Relaxed structures from a DFT study of Au on As's site in As2Se3 (P21/c)

They can include metastable forms and reference structures, such as a clean host or a free molecule. Learned potentials proposed many of the starting structures, and made any amorphous part.

A periodic cell (As23AuSe36, charge +2), relaxed in r2SCAN+rVV10 with forces of up to 0.18 eV/Å left:
60
Lattice="0 9.9959 0 0.1042 0 12.0943 12.9675 0 0.0064" pbc="T T T"
As 9.078 3.248 0.038
As 8.041 6.757 0.134
As 12.375 6.84 0.138
As 3.779 6.856 0.118
Se 8.687 8.819 1.16
Se 0.021 8.904 1.183
Se 4.432 8.891 1.167
Se 2.027 2.193 1.297
Se 6.285 2.079 1.411
Se 10.534 1.951 1.62
Se 6.501 5.927 1.834
Se 2.233 6.027 1.816
Se 10.884 5.944 1.858
As 1.651 8.149 2.807
As 5.968 8.053 2.844
As 10.216 8.029 2.859
As 0.761 3.387 3.01
As 4.844 3.088 3.124
As 9.429 2.723 3.618
Se 12.965 1.277 3.881
Se 4.204 0.963 4.104
Se 8.3 0.717 4.165
Se 8.822 6.903 4.522
Se 4.527 7.054 4.545
Se 0.271 7.161 4.569
Se 6.401 3.811 4.813
Se 2.268 4.013 4.774
Se 11.419 2.418 5.281
As 2.693 1.882 5.79
As 6.905 1.733 5.898
As 5.976 8.22 6.143
As 10.101 8.248 6.142
As 1.755 8.276 6.131
Au 11.655 0.355 6.643
Se 6.549 6.165 7.222
Se 10.929 6.226 7.155
Se 2.373 6.254 7.222
Se 8.478 2.925 7.374
Se 4.153 2.967 7.459
Se 4.517 9.126 7.893
Se 8.635 9.056 7.895
Se 0.272 9.112 7.991
Se 0.235 3.581 8.158
As 8.117 6.932 8.906
As 3.919 7.035 8.923
As 12.411 6.951 8.892
As 2.866 1.784 9.128
As 7.203 1.969 9.219
As 11.387 2.272 9.303
Se 1.822 3.939 9.901
Se 6.654 4.111 10.194
Se 10.744 4.254 10.531
Se 6.75 7.984 10.628
Se 11.043 8.013 10.597
Se 2.474 8.052 10.604
Se 12.776 1.145 10.923
Se 8.846 1.222 10.855
Se 4.382 1.262 10.881
As 5.084 3.349 11.875
As 0.444 3.172 11.954

A periodic cell (As23AuSe36, charge -2), relaxed in r2SCAN+rVV10 with forces of up to 0.13 eV/Å left:
60
Lattice="0 9.9959 0 0.1042 0 12.0943 12.9675 0 0.0064" pbc="T T T"
As 12.414 6.721 0.141
As 3.755 6.712 0.157
As 8.144 6.708 0.163
Se 4.44 8.79 1.14
Se 8.795 8.801 1.137
Se 0.074 8.799 1.165
Se 2.041 1.968 1.435
Se 6.212 1.92 1.46
Se 10.525 2.01 1.506
Se 2.231 5.931 1.867
Se 6.608 5.904 1.881
Se 10.938 5.909 1.901
As 6.012 8.054 2.824
As 10.353 8.079 2.849
As 1.637 8.11 2.865
As 8.953 3.018 3.121
As 0.493 2.736 3.244
As 4.79 2.949 3.173
Se 4.237 0.85 4.224
Se 8.509 0.873 4.195
Se 0.144 0.635 4.264
Se 0.284 7.011 4.577
Se 4.62 7.052 4.567
Se 8.865 7.226 4.576
Se 2.117 3.758 4.782
Se 10.225 4.067 4.768
Se 6.338 3.779 4.85
Au 11.802 2.449 5.657
As 2.666 1.739 5.901
As 7.048 1.736 5.906
As 6.028 8.242 6.196
As 1.67 8.255 6.178
As 10.355 8.283 6.19
Se 2.364 6.178 7.188
Se 6.683 6.164 7.207
Se 11.017 6.162 7.169
Se 8.514 2.916 7.481
Se 4.112 2.994 7.501
Se 0.115 3.146 7.76
Se 8.847 9.037 7.95
Se 0.158 9.056 7.904
Se 4.515 9.065 7.922
As 3.902 6.936 8.888
As 8.257 6.893 8.9
As 12.56 6.906 8.88
As 2.668 2.036 9.21
As 7.058 1.968 9.212
As 11.564 2.062 9.19
Se 6.488 4.067 10.246
Se 10.817 4.102 10.299
Se 2.284 4.126 10.357
Se 2.49 7.939 10.611
Se 6.849 7.9 10.625
Se 11.147 7.942 10.594
Se 4.327 1.159 10.837
Se 8.64 1.175 10.867
Se 13.009 1.191 10.956
As 4.931 3.161 11.946
As 0.726 3.219 12.015
As 9.286 3.206 11.951

A periodic cell (As23AuSe36, charge -1, atomic moments summing to 0.7 μB), relaxed in r2SCAN+rVV10 with forces of up to 0.10 eV/Å left:
60
Lattice="0 9.9959 0 0.1042 0 12.0943 12.9675 0 0.0064" pbc="T T T"
As 3.776 6.74 0.12
As 8.118 6.715 0.133
As 12.404 6.747 0.095
Se 0.094 8.805 1.116
Se 4.463 8.79 1.145
Se 8.756 8.781 1.158
Se 1.982 1.984 1.41
Se 6.227 1.911 1.485
Se 10.537 1.984 1.543
Se 2.241 5.925 1.825
Se 6.593 5.872 1.845
Se 10.926 5.895 1.839
As 6.011 7.998 2.832
As 10.337 8.017 2.831
As 1.656 8.068 2.81
As 0.502 2.881 3.123
As 4.808 2.953 3.191
As 9.185 2.975 3.321
Se 12.829 0.762 4.019
Se 4.215 0.856 4.222
Se 8.537 0.835 4.272
Se 0.267 7.032 4.532
Se 4.588 7.003 4.549
Se 8.932 7.024 4.56
Se 2.098 3.782 4.767
Se 6.35 3.752 4.876
Se 10.638 3.808 4.946
As 7.033 1.709 5.941
As 2.686 1.783 5.907
Au 12.291 2.068 6.02
As 1.639 8.307 6.123
As 6.019 8.195 6.153
As 10.316 8.28 6.155
Se 6.673 6.144 7.206
Se 2.299 6.241 7.163
Se 11.029 6.211 7.174
Se 8.482 2.903 7.525
Se 4.106 3.006 7.505
Se 0.114 9.135 7.839
Se 12.823 3.463 7.94
Se 4.521 9.063 7.872
Se 8.793 9.056 7.896
As 8.246 6.917 8.879
As 3.876 6.959 8.852
As 12.555 7 8.876
As 2.701 2.043 9.25
As 7.055 1.939 9.251
As 11.347 2.205 9.301
Se 6.472 4.045 10.264
Se 2.288 4.148 10.35
Se 10.639 4.193 10.454
Se 6.825 7.913 10.598
Se 2.499 7.974 10.591
Se 11.127 8.008 10.589
Se 4.28 1.149 10.873
Se 8.625 1.161 10.927
Se 12.904 1.277 10.935
As 4.952 3.166 11.976
As 0.69 3.276 11.985
As 9.164 3.182 12.093

A periodic cell (As23AuSe36, charge +1, atomic moments summing to 0.7 μB), relaxed in r2SCAN+rVV10 with forces of up to 0.13 eV/Å left:
60
Lattice="0 9.9959 0 0.1042 0 12.0943 12.9675 0 0.0064" pbc="T T T"
As 3.8 6.752 0.133
As 12.551 6.791 0.066
As 8.22 6.791 0.165
Se 4.498 8.801 1.169
Se 0.08 8.857 1.206
Se 8.887 8.823 1.264
Se 6.146 1.94 1.514
Se 1.844 2.057 1.488
Se 10.475 2.248 1.516
Se 2.255 5.941 1.828
Se 6.652 5.885 1.821
Se 11.072 5.859 1.75
As 10.608 7.985 2.746
As 1.71 8.069 2.84
As 6.006 7.968 2.854
As 8.852 3.221 3.071
As 4.747 2.934 3.243
As 0.416 2.959 3.272
Se 4.163 0.831 4.242
Se 12.784 0.842 4.189
Se 9.106 1.23 4.497
Se 9.142 6.78 4.521
Se 4.61 6.936 4.56
Se 0.341 6.987 4.551
Se 10.097 4.493 4.785
Se 6.366 3.74 4.89
Se 2.02 3.766 4.903
Au 11.094 2.042 5.848
As 2.647 1.711 5.946
As 7.111 1.744 5.97
As 6.03 8.14 6.163
As 10.56 8.117 6.249
As 1.726 8.23 6.154
Se 11.193 6.028 7.249
Se 6.684 6.11 7.249
Se 2.361 6.179 7.231
Se 4.101 2.92 7.528
Se 12.657 2.967 7.522
Se 8.396 2.919 7.639
Se 8.935 8.958 7.837
Se 0.132 9.053 7.825
Se 4.557 9.053 7.875
As 8.29 6.876 8.892
As 12.697 6.938 8.931
As 3.929 6.96 8.905
As 11.31 1.944 9.243
As 6.923 1.895 9.333
As 2.68 1.961 9.259
Se 10.67 4.074 10.192
Se 6.362 4.041 10.275
Se 2.149 4.093 10.251
Se 2.539 8.018 10.612
Se 6.928 7.951 10.612
Se 11.206 7.96 10.575
Se 12.885 1.217 10.945
Se 4.228 1.159 10.951
Se 8.521 1.17 10.999
As 0.586 3.281 11.943
As 9.157 3.295 11.913
As 4.864 3.212 12.015

A periodic cell (As23AuSe36), relaxed in r2SCAN+rVV10 with forces of up to 0.17 eV/Å left:
60
Lattice="0 9.9959 0 0.1042 0 12.0943 12.9675 0 0.0064" pbc="T T T"
As 3.73 6.766 0.136
As 8.069 6.776 0.129
As 12.301 6.774 0.158
Se 4.422 8.816 1.151
Se 8.699 8.832 1.168
Se 12.914 8.801 1.288
Se 6.318 2.033 1.383
Se 2.051 1.637 1.504
Se 10.584 1.923 1.616
Se 6.549 5.903 1.838
Se 2.254 5.949 1.88
Se 10.785 5.92 1.875
As 5.958 8.017 2.839
As 10.24 8.042 2.886
As 1.588 8.052 2.875
As 0.512 2.784 3.072
As 4.87 3.006 3.124
As 9.119 2.975 3.268
Se 4.284 0.883 4.121
Se 12.864 0.738 4.16
Se 8.472 0.845 4.208
Se 0.227 6.977 4.588
Se 4.534 7.012 4.556
Se 8.848 6.961 4.589
Se 2.067 3.708 4.692
Se 6.362 3.812 4.842
Se 10.736 3.695 4.899
As 2.707 1.699 5.834
As 6.952 1.732 5.886
As 11.411 1.623 5.96
As 1.603 8.233 6.181
As 5.935 8.214 6.171
As 10.281 8.152 6.186
Se 2.257 6.175 7.201
Se 6.578 6.175 7.247
Se 10.935 6.12 7.278
Se 12.875 2.787 7.434
Se 8.438 2.956 7.399
Se 4.099 2.905 7.456
Se 8.755 9.048 7.876
Se 0.088 9.077 7.906
Se 4.416 9.063 7.883
As 3.812 6.956 8.892
As 8.151 6.962 8.915
As 12.487 6.974 8.931
Au 11.227 1.95 9.035
As 7.3 1.922 9.244
As 2.686 1.971 9.236
Se 2.159 4.215 10.008
Se 6.712 4.022 10.246
Se 9.37 1.298 10.544
Se 2.422 7.991 10.625
Se 6.772 8.009 10.626
Se 11.106 8.062 10.638
Se 11.401 4.298 10.725
Se 4.372 1.231 10.823
Se 0.643 1.433 11.788
As 0.574 3.816 11.808
As 5.049 3.258 11.872
As 9.611 3.24 12.036

A periodic cell (As23AuSe36, charge +2), relaxed in r2SCAN+rVV10 with forces of up to 0.15 eV/Å left:
60
Lattice="0 9.9959 0 0.1042 0 12.0943 12.9675 0 0.0064" pbc="T T T"
As 9.228 3.62 0.033
As 3.751 6.793 0.186
As 7.97 6.794 0.204
As 12.561 6.49 0.43
Se 12.924 8.76 1.079
Se 8.748 8.808 1.215
Se 4.365 8.877 1.195
Se 1.784 1.976 1.294
Se 6.357 2.1 1.409
Se 10.609 2.199 1.467
Se 6.461 5.97 1.921
Se 2.245 6.011 1.954
Se 10.905 5.84 2.103
As 1.601 8.176 2.816
As 10.307 8.042 2.918
As 5.905 8.099 2.897
As 0.495 2.975 3.125
As 5.013 3.064 3.231
As 9.163 3.095 3.237
Se 12.908 0.818 4.038
Se 8.561 0.9 4.096
Se 4.538 0.924 4.26
Se 0.257 7.092 4.564
Se 4.51 7.082 4.628
Se 8.912 7.043 4.668
Se 2.145 3.7 4.776
Se 6.561 3.842 4.924
Se 10.74 3.683 4.956
As 11.38 1.528 5.786
As 2.837 1.682 5.864
As 7.161 1.698 5.874
As 10.413 8.181 6.247
As 1.626 8.307 6.194
As 5.943 8.26 6.23
Se 11.118 6.068 7.18
Se 2.204 6.184 7.229
Se 6.627 6.223 7.277
Se 12.727 2.649 7.459
Se 4.164 2.946 7.488
Se 8.725 2.996 7.592
Se 0.126 9.006 8.012
Se 4.417 9.045 7.961
Se 8.901 9.075 7.958
As 12.863 6.699 8.728
As 3.819 6.932 8.949
Au 10.889 2.04 9.043
As 8.163 7.014 8.955
As 2.771 1.934 9.225
As 7.161 2.091 9.266
Se 2.123 4.053 10.169
Se 6.528 4.184 10.235
Se 10.742 4.629 10.341
Se 12.646 1.257 10.673
Se 10.999 6.999 10.747
Se 2.406 7.952 10.653
Se 6.758 8.062 10.662
Se 9.08 1.564 10.759
Se 4.386 1.224 10.891
As 0.495 3.228 11.802
As 4.986 3.287 11.931

A periodic cell (As23AuSe36, charge -2), relaxed in r2SCAN+rVV10 with forces of up to 0.15 eV/Å left:
60
Lattice="0 9.9959 0 0.1042 0 12.0943 12.9675 0 0.0064" pbc="T T T"
As 12.251 6.742 0.133
As 3.677 6.684 0.188
As 8.077 6.822 0.158
Se 4.313 8.76 1.206
Se 0.015 8.865 1.247
Se 8.664 8.919 1.165
Se 6.282 1.986 1.388
Se 2.145 1.969 1.478
Se 10.633 2.014 1.535
Se 2.123 5.861 1.857
Se 6.569 5.922 1.861
Se 10.739 6.008 1.893
As 1.512 8.003 2.878
As 5.91 8.018 2.858
As 10.255 8.166 2.856
As 0.692 2.942 3.123
As 4.776 2.941 3.123
As 9.162 2.993 3.2
Se 0.036 0.861 4.13
Se 4.308 0.832 4.192
Se 8.526 0.881 4.192
Se 0.141 6.945 4.616
Se 4.542 6.967 4.591
Se 8.85 7.074 4.569
Se 2.271 3.77 4.792
Se 6.343 3.792 4.817
Se 10.719 3.761 4.859
As 2.748 1.723 5.916
As 11.507 1.742 5.945
As 6.963 1.751 5.857
As 1.56 8.156 6.199
As 5.935 8.178 6.202
As 10.258 8.234 6.198
Se 2.203 6.11 7.278
Se 6.638 6.149 7.267
Se 10.838 6.177 7.286
Se 8.483 2.912 7.402
Se 12.926 2.98 7.36
Se 4.154 2.891 7.534
Se 4.398 8.98 7.913
Se 0.074 9.063 7.898
Se 8.715 9.091 7.898
As 3.788 6.87 8.933
As 8.173 6.988 8.955
As 12.389 6.986 8.962
Au 11.339 2.132 9.061
As 2.661 1.908 9.246
As 7.281 1.938 9.238
Se 2.176 4.049 10.208
Se 6.596 4.013 10.243
Se 9.358 1.435 10.507
Se 6.737 8.009 10.649
Se 11.17 4.5 10.744
Se 2.411 7.914 10.655
Se 11.052 8.115 10.654
Se 0.109 1.081 10.928
Se 4.323 1.138 10.859
As 0.637 3.079 11.929
As 4.973 3.186 11.891
As 9.511 3.392 11.994

A periodic cell (As23AuSe36, charge -1, atomic moments summing to 0.7 μB), relaxed in r2SCAN+rVV10 with forces of up to 0.16 eV/Å left:
60
Lattice="0 9.9959 0 0.1042 0 12.0943 12.9675 0 0.0064" pbc="T T T"
As 12.244 6.74 0.115
As 8.075 6.818 0.142
As 3.675 6.705 0.152
Se 4.327 8.761 1.19
Se 12.947 8.849 1.213
Se 8.652 8.9 1.174
Se 2.032 1.968 1.438
Se 6.314 1.99 1.416
Se 10.653 2.033 1.552
Se 2.131 5.884 1.838
Se 6.556 5.926 1.84
Se 10.743 5.997 1.885
As 1.526 8.016 2.835
As 5.906 8.008 2.856
As 10.24 8.142 2.86
As 0.641 2.96 3.137
As 4.848 2.963 3.153
As 9.201 3.016 3.228
Se 12.991 0.86 4.145
Se 4.334 0.85 4.199
Se 8.55 0.895 4.197
Se 0.166 6.958 4.577
Se 4.53 6.961 4.582
Se 8.848 7.037 4.568
Se 2.225 3.756 4.811
Se 6.384 3.802 4.841
Se 10.761 3.751 4.904
As 2.778 1.71 5.909
As 11.487 1.68 5.912
As 7.037 1.755 5.891
As 1.583 8.16 6.175
As 5.928 8.173 6.191
As 10.258 8.213 6.181
Se 2.212 6.112 7.25
Se 6.626 6.149 7.263
Se 10.861 6.168 7.272
Se 4.18 2.906 7.53
Se 12.865 2.863 7.452
Se 8.51 2.976 7.452
Se 4.402 9.004 7.9
Se 0.086 9.056 7.873
Se 8.719 9.087 7.878
As 3.787 6.894 8.908
As 8.168 6.989 8.94
As 12.412 6.985 8.939
Au 11.252 2.02 9.131
As 2.739 1.91 9.248
As 7.283 1.954 9.26
Se 2.177 4.043 10.206
Se 6.627 4.028 10.264
Se 9.285 1.379 10.617
Se 2.408 7.941 10.627
Se 6.742 8.015 10.636
Se 11.049 8.101 10.625
Se 11.104 4.485 10.709
Se 12.969 1.128 10.919
Se 4.372 1.153 10.879
As 0.607 3.181 11.907
As 5.013 3.2 11.919
As 9.494 3.402 12.028

A periodic cell (As23AuSe36, charge +1, atomic moments summing to 0.7 μB), relaxed in r2SCAN+rVV10 with forces of up to 0.17 eV/Å left:
60
Lattice="0 9.9959 0 0.1042 0 12.0943 12.9675 0 0.0064" pbc="T T T"
As 3.732 6.756 0.129
As 8.046 6.769 0.125
As 12.331 6.797 0.157
Se 4.401 8.799 1.161
Se 8.69 8.825 1.155
Se 12.971 8.785 1.277
Se 6.326 2.031 1.39
Se 2.05 1.603 1.571
Se 10.568 1.913 1.617
Se 6.537 5.893 1.839
Se 2.244 5.905 1.866
Se 10.823 5.894 1.857
As 5.949 8.005 2.844
As 1.621 8 2.889
As 10.228 8.015 2.859
As 0.52 2.792 3.116
As 4.872 3.004 3.128
As 9.094 2.975 3.269
Se 4.291 0.878 4.131
Se 12.868 0.745 4.21
Se 8.479 0.84 4.206
Se 0.223 6.965 4.591
Se 4.531 6.993 4.559
Se 8.847 6.964 4.578
Se 2.085 3.701 4.727
Se 6.363 3.807 4.844
Se 10.709 3.735 4.888
As 2.738 1.683 5.858
As 6.952 1.718 5.877
As 11.41 1.688 5.954
As 1.609 8.233 6.172
As 5.925 8.215 6.164
As 10.272 8.173 6.172
Se 2.248 6.181 7.21
Se 6.575 6.18 7.241
Se 10.937 6.152 7.268
Se 12.885 2.908 7.382
Se 8.415 2.973 7.407
Se 4.124 2.899 7.479
Se 0.099 9.085 7.909
Se 4.413 9.069 7.881
Se 8.741 9.058 7.867
As 3.818 6.962 8.889
As 8.142 6.97 8.911
As 12.493 6.983 8.928
Au 11.169 2.114 8.968
As 7.249 1.942 9.242
As 2.708 1.958 9.249
Se 2.184 4.214 10.017
Se 6.695 4.037 10.256
Se 9.35 1.31 10.501
Se 11.428 4.121 10.612
Se 2.424 7.984 10.626
Se 6.757 8.008 10.624
Se 11.098 8.041 10.642
Se 4.371 1.234 10.859
Se 0.666 1.433 11.837
As 0.616 3.81 11.799
As 5.049 3.268 11.898
As 9.588 3.214 12.051

A periodic cell (As23AuSe36), relaxed in r2SCAN+rVV10 with forces of up to 0.15 eV/Å left:
60
Lattice="0 9.9959 0 0.1042 0 12.0943 12.9675 0 0.0064" pbc="T T T"
As 12.469 6.798 0.043
As 8.145 6.72 0.131
As 3.799 6.772 0.103
Se 8.809 8.742 1.233
Se 0.059 8.843 1.161
Se 4.49 8.804 1.169
Se 1.945 2.005 1.417
Se 6.213 1.91 1.51
Se 10.508 2.086 1.555
Se 11.004 5.834 1.729
Se 6.586 5.86 1.808
Se 2.244 5.955 1.791
As 10.451 7.901 2.804
As 1.667 8.072 2.81
As 6.01 7.957 2.851
As 0.506 2.979 3.113
As 4.8 2.95 3.21
As 9.081 3.053 3.268
Se 12.636 0.922 4.027
Se 4.179 0.85 4.22
Se 8.679 0.935 4.33
Se 9.094 6.704 4.539
Se 0.309 7.015 4.536
Se 4.581 6.953 4.55
Se 2.094 3.785 4.795
Se 6.343 3.734 4.903
Se 10.507 4.07 4.944
As 2.678 1.766 5.911
Au 12.07 2.323 5.943
As 7.065 1.699 5.958
As 6.029 8.134 6.146
As 10.384 8.107 6.143
As 1.664 8.29 6.132
Se 6.643 6.091 7.235
Se 2.315 6.235 7.193
Se 11.128 6.091 7.257
Se 4.107 2.961 7.508
Se 8.447 2.9 7.58
Se 8.84 8.959 7.814
Se 4.555 9.073 7.85
Se 0.099 9.165 7.788
Se 12.756 3.494 7.936
As 8.244 6.874 8.876
As 3.898 6.985 8.866
As 12.635 7.051 8.893
As 7.028 1.903 9.282
As 2.724 1.986 9.257
As 11.288 2.18 9.312
Se 6.446 4.021 10.275
Se 2.26 4.11 10.299
Se 10.603 4.183 10.442
Se 6.872 7.931 10.598
Se 2.532 8.034 10.592
Se 11.145 8.027 10.565
Se 4.289 1.135 10.903
Se 12.879 1.284 10.927
Se 8.602 1.145 10.969
As 4.936 3.168 11.997
As 0.67 3.29 11.961
As 9.103 3.21 12.074

A periodic cell (As23AuSe36), relaxed in r2SCAN+rVV10 with forces of up to 0.11 eV/Å left:
60
Lattice="0 9.9959 0 0.1042 0 12.0943 12.9675 0 0.0064" pbc="T T T"
As 8.132 6.721 0.144
As 3.787 6.758 0.119
As 12.446 6.792 0.08
Se 0.075 8.843 1.158
Se 4.478 8.794 1.169
Se 8.787 8.758 1.222
Se 1.946 1.991 1.409
Se 6.227 1.915 1.498
Se 10.517 2.066 1.561
Se 2.239 5.931 1.809
Se 6.587 5.852 1.826
Se 10.977 5.852 1.782
As 10.405 7.934 2.823
As 6.009 7.961 2.846
As 1.665 8.059 2.812
As 0.518 2.972 3.11
As 4.799 2.943 3.203
As 9.131 3.016 3.305
Se 12.681 0.915 4.048
Se 4.194 0.835 4.211
Se 8.639 0.891 4.326
Se 0.291 7.018 4.538
Se 4.582 6.96 4.547
Se 9.018 6.825 4.557
Se 2.107 3.793 4.788
Se 6.332 3.74 4.898
Se 10.586 3.985 4.958
As 2.69 1.763 5.896
As 7.043 1.699 5.955
Au 12.136 2.304 5.981
As 6.021 8.147 6.146
As 10.35 8.169 6.138
As 1.664 8.294 6.124
Se 6.653 6.109 7.23
Se 11.101 6.14 7.24
Se 2.311 6.24 7.19
Se 4.113 2.959 7.501
Se 8.456 2.895 7.56
Se 8.815 8.982 7.842
Se 0.115 9.15 7.803
Se 4.545 9.063 7.86
Se 12.771 3.533 7.958
As 8.24 6.884 8.89
As 3.897 6.971 8.87
As 12.609 7.045 8.905
As 7.047 1.908 9.277
As 2.737 1.978 9.253
As 11.289 2.211 9.319
Se 6.457 4.023 10.271
Se 2.259 4.099 10.296
Se 10.607 4.21 10.449
Se 6.853 7.926 10.609
Se 2.52 8.004 10.597
Se 11.138 8.024 10.589
Se 4.292 1.127 10.901
Se 12.872 1.279 10.918
Se 8.634 1.141 10.951
As 4.945 3.163 11.989
As 0.671 3.282 11.959
As 9.122 3.2 12.075

A periodic cell (As23AuSe36, atomic moments summing to 1.4 μB), relaxed in r2SCAN+rVV10 with forces of up to 0.11 eV/Å left:
60
Lattice="0 9.9959 0 0.1042 0 12.0943 12.9675 0 0.0064" pbc="T T T"
As 8.088 6.727 0.148
As 3.752 6.758 0.134
As 12.398 6.779 0.117
Se 0.06 8.828 1.174
Se 4.425 8.803 1.169
Se 8.735 8.784 1.184
Se 2.029 1.989 1.403
Se 6.247 1.94 1.479
Se 10.536 1.987 1.558
Se 2.216 5.922 1.834
Se 10.907 5.88 1.832
Se 6.558 5.878 1.854
As 1.647 8.049 2.836
As 5.98 8.002 2.844
As 10.311 7.992 2.84
As 0.566 2.886 3.124
As 4.84 2.978 3.196
As 9.094 2.979 3.262
Se 12.841 0.783 4.042
Se 4.251 0.874 4.223
Se 8.632 0.865 4.318
Se 0.257 7.012 4.555
Se 4.573 6.992 4.564
Se 8.886 7.016 4.572
Se 2.097 3.775 4.807
Se 10.668 3.955 4.786
Se 6.396 3.759 4.881
As 2.739 1.766 5.92
Au 12.055 2.146 5.908
As 7.064 1.714 5.956
As 1.633 8.281 6.148
As 5.994 8.198 6.163
As 10.31 8.221 6.163
Se 2.293 6.229 7.203
Se 6.638 6.154 7.233
Se 10.996 6.155 7.224
Se 8.52 2.918 7.517
Se 4.153 3 7.505
Se 0.095 9.111 7.849
Se 12.813 3.355 7.884
Se 8.801 9.034 7.898
Se 4.5 9.069 7.883
As 8.213 6.918 8.906
As 3.868 6.973 8.888
As 12.537 6.998 8.905
As 2.75 2.021 9.239
As 7.099 1.957 9.257
As 11.358 2.131 9.317
Se 2.277 4.127 10.315
Se 6.516 4.066 10.263
Se 10.696 4.161 10.426
Se 6.806 7.941 10.621
Se 2.477 7.998 10.612
Se 11.113 8.014 10.611
Se 4.335 1.161 10.866
Se 8.671 1.155 10.917
Se 12.934 1.24 10.947
As 4.978 3.194 11.963
As 0.706 3.26 11.973
As 9.199 3.189 12.068

A periodic cell (As23AuSe36, charge -1, atomic moments summing to 0.7 μB), relaxed in r2SCAN+rVV10:
60
Lattice="0 9.9959 0 0.1042 0 12.0943 12.9675 0 0.0064" pbc="T T T"
As 8.113 6.725 0.118
As 12.396 6.738 0.084
As 3.773 6.756 0.101
Se 0.086 8.795 1.104
Se 4.453 8.804 1.137
Se 8.76 8.784 1.151
Se 2.014 1.972 1.39
Se 6.258 1.92 1.475
Se 10.566 1.97 1.52
Se 2.245 5.924 1.803
Se 6.584 5.884 1.825
Se 10.921 5.879 1.826
As 6.008 8.01 2.816
As 10.336 8.001 2.819
As 1.652 8.062 2.796
As 0.529 2.853 3.106
As 4.84 2.96 3.183
As 9.245 2.969 3.319
Se 12.876 0.723 3.999
Se 4.254 0.861 4.215
Se 8.563 0.838 4.268
Se 0.271 7.016 4.517
Se 4.592 7.009 4.537
Se 8.933 6.995 4.544
Se 2.115 3.772 4.751
Se 6.391 3.754 4.861
Se 10.715 3.772 4.942
As 7.065 1.716 5.94
As 2.716 1.782 5.898
Au 12.363 2.012 6.013
As 6.02 8.211 6.136
As 1.629 8.299 6.11
As 10.318 8.259 6.133
Se 2.299 6.237 7.152
Se 6.662 6.158 7.194
Se 11.014 6.192 7.17
Se 8.516 2.922 7.514
Se 4.122 3.019 7.494
Se 0.101 9.132 7.823
Se 12.857 3.436 7.926
Se 4.513 9.073 7.851
Se 8.803 9.053 7.873
As 3.87 6.971 8.839
As 8.238 6.926 8.868
As 12.548 6.995 8.86
As 2.728 2.047 9.242
As 7.083 1.961 9.235
As 11.376 2.188 9.291
Se 2.301 4.148 10.341
Se 6.498 4.06 10.259
Se 10.675 4.181 10.441
Se 6.826 7.934 10.587
Se 2.491 7.989 10.575
Se 11.125 8.001 10.576
Se 4.321 1.158 10.857
Se 8.64 1.167 10.915
Se 12.935 1.262 10.924
As 4.976 3.174 11.968
As 0.711 3.265 11.976
As 9.193 3.183 12.084

A periodic cell (As23AuSe36, charge -2), relaxed in r2SCAN+rVV10 with forces of up to 0.22 eV/Å left:
60
Lattice="0 9.9959 0 0.1042 0 12.0943 12.9675 0 0.0064" pbc="T T T"
As 3.687 6.696 0.216
As 8.134 6.719 0.184
As 12.425 6.795 0.16
Se 4.421 8.776 1.167
Se 8.763 8.82 1.15
Se 0.019 8.893 1.186
Se 6.259 1.885 1.455
Se 2.025 2.011 1.456
Se 10.611 2.034 1.46
Se 6.615 5.896 1.906
Se 10.952 5.947 1.907
Se 2.138 6.003 1.911
As 5.983 8.041 2.846
As 10.348 8.119 2.849
As 1.563 8.274 2.921
As 8.965 2.988 3.025
As 4.827 2.927 3.162
As 0.503 2.757 3.309
Se 4.278 0.83 4.216
Se 8.616 0.882 4.185
Se 0.143 0.646 4.269
Se 10.147 4.201 4.615
Se 4.587 7.038 4.586
Se 0.242 7.086 4.607
Se 8.856 7.316 4.602
Se 2.207 3.763 4.784
Se 6.382 3.772 4.823
Au 11.772 2.975 5.829
As 2.726 1.741 5.907
As 7.111 1.737 5.871
As 5.998 8.236 6.208
As 1.656 8.291 6.207
As 10.335 8.365 6.221
Se 2.322 6.202 7.216
Se 6.663 6.168 7.223
Se 10.986 6.233 7.182
Se 8.559 2.927 7.453
Se 4.198 2.967 7.504
Se 0.269 3.115 7.766
Se 0.158 9.093 7.94
Se 4.494 9.056 7.946
Se 8.791 9.074 7.974
As 3.867 6.937 8.922
As 8.237 6.913 8.913
As 12.531 6.949 8.907
As 2.8 1.988 9.244
As 7.13 1.971 9.198
As 11.638 2.058 9.159
Se 6.546 4.064 10.243
Se 10.892 4.119 10.234
Se 2.379 4.101 10.352
Se 2.47 7.956 10.644
Se 11.123 7.988 10.614
Se 6.823 7.897 10.65
Se 8.737 1.198 10.839
Se 4.426 1.145 10.87
Se 13.052 1.236 10.949
As 9.369 3.24 11.904
As 5.009 3.165 11.961
As 0.77 3.274 12.006

A periodic cell (As23AuSe36, charge -2), relaxed in r2SCAN+rVV10 with forces of up to 0.20 eV/Å left:
60
Lattice="0 9.9959 0 0.1042 0 12.0943 12.9675 0 0.0064" pbc="T T T"
As 3.695 6.716 0.202
As 8.107 6.693 0.192
As 12.392 6.77 0.172
Se 4.416 8.79 1.172
Se 8.741 8.791 1.164
Se 12.972 8.861 1.209
Se 6.213 1.903 1.476
Se 2.015 2.003 1.467
Se 10.556 1.999 1.501
Se 6.572 5.886 1.91
Se 10.923 5.917 1.921
Se 2.159 5.991 1.909
As 5.97 8.034 2.855
As 10.315 8.081 2.867
As 1.568 8.212 2.911
As 8.95 2.981 3.095
As 4.797 2.948 3.188
As 0.48 2.781 3.282
Se 4.225 0.857 4.239
Se 8.55 0.854 4.218
Se 0.09 0.685 4.284
Se 4.565 7.039 4.594
Se 0.238 7.065 4.612
Se 8.83 7.239 4.605
Se 10.185 4.104 4.707
Se 2.141 3.785 4.8
Se 6.358 3.766 4.856
Au 11.79 2.676 5.772
As 7.064 1.723 5.908
As 2.67 1.763 5.921
As 5.985 8.228 6.216
As 1.631 8.294 6.213
As 10.31 8.304 6.218
Se 2.311 6.211 7.223
Se 6.632 6.154 7.234
Se 10.984 6.185 7.196
Se 8.525 2.906 7.484
Se 4.134 2.989 7.521
Se 0.175 3.159 7.803
Se 0.114 9.085 7.938
Se 4.485 9.067 7.948
Se 8.787 9.034 7.975
As 8.213 6.884 8.921
As 12.519 6.936 8.914
As 3.854 6.95 8.928
As 2.709 2.023 9.245
As 7.082 1.955 9.222
As 11.581 2.063 9.196
Se 6.513 4.053 10.261
Se 10.825 4.104 10.296
Se 2.319 4.125 10.378
Se 2.452 7.967 10.648
Se 11.102 7.968 10.624
Se 6.809 7.883 10.656
Se 4.354 1.156 10.871
Se 8.678 1.166 10.866
Se 13.016 1.225 10.973
As 4.955 3.164 11.967
As 9.307 3.2 11.953
As 0.73 3.257 12.03
